Calculations on Sr2Pd2Mn2SiGe3 [C2] with GGA-PBEsol yield a magnetization M of 0.61 μ_B/atom.
With DFT-LDA, we obtain for YAlO3 [P21/m] a V/N of 13.0 Å3/atom. Experiment gives YAlO3 (P63/mmc) a volume of 12.34 Å³/atom (diffraction).